Computed values

Zr3Fe4Sb2 (No. 189)
functional: PBEsol
E_form: -0.40 eV atom⁻¹

MgZnSe2 (No. 8)
functional: r2SCAN
cell volume per atom: 24.5 Å^3/atom

NiCu3 (No. 221)
functional: PBEsol
remark: doubtful
N(E) within ~0.2 eV of EF: 0.549 states/eV per atom
average vF: 4.348 10⁵ m/s

BiSc3Se2Te4 (R3m)
functional: PBE+D3(BJ)
E_form: -1.06 eV atom⁻¹

KCa4AsO3 (No. 187)
functional: HSE06@PBE
theoretical Eg (direct): 2.283 eV

Cu2SnO4 (No. 227)
functional: MACE-MPA-0 (machine-learned potential)
remark: without LO-TO splitting
highest Γ-point phonon frequency: 534 1/cm

CdI2-type FeBr2
functional: rev-vdW-DF2
cell volume per atom: 24.3 Å^3/atom
measured: volume 25.63 Å³/atom (293 K, diffraction)

alpha-quartz GeO2
functional: PBE
remark: doubtful
average nearest-neighbor distance: 1.780 Å
mean bond length between the Ge site and its 4 nearest neighbours: 1.782 Å

B2 AlRu (Pm-3m), -3% uniaxial strain along [111], other dimensions held
functional: PBEsol
average nearest-neighbor distance: 2.500 Å
shortest bond length from Ru to its first coordination sphere: 2.500 Å
longest Ru–X distance (X = first-shell neighbor): 2.569 Å

In2AlNAs2 (No. 156)
functional: MACE-MPA-0 (machine-learned potential)
wavenumber of the lowest-lying optical phonon at the Brillouin zone centre (negative if imaginary): 50.45 1/cm

TiSi3O8 (No. 65), under biaxial strain of -0.8% in the (100) plane
functional: PBEsol
hole conductivity effective mass (directional harmonic mean): 1.489 m_0
E_strain: 2.553 meV/atom
avg. in-plane stress (+ = tension): -5.621 GPa

cubic BaPbO3
functional: PBEsol
remark: doubtful
N(E) within ~0.2 eV of EF: 0.114 states/eV per atom

CoNiGeSi (Pm)
functional: LDA
theoretical VBM–CBM gap: 0.00 eV

NaLiTa2O6 (No. 65)
functional: SevenNet-0 (machine-learned potential)
wavenumber of the lowest-lying optical phonon at the Brillouin zone centre (negative if imaginary): -201.6 1/cm

tetragonal SrTiO3 (I4/mcm)
functional: PBEsol
remark: without LO-TO splitting
highest Γ-point phonon frequency: 819 1/cm
measured: SrTiO3 (cubic perovskite, Pm-3m): highest zone-centre phonon 546.1 cm⁻¹ (single crystal, 300 K, FTIR reflectivity)

LiGaF4 (No. 166)
functional: PET-MAD-S 1.6+D3(BJ) (machine-learned potential)
remark: without LO-TO splitting
highest Γ-point phonon frequency: 593 1/cm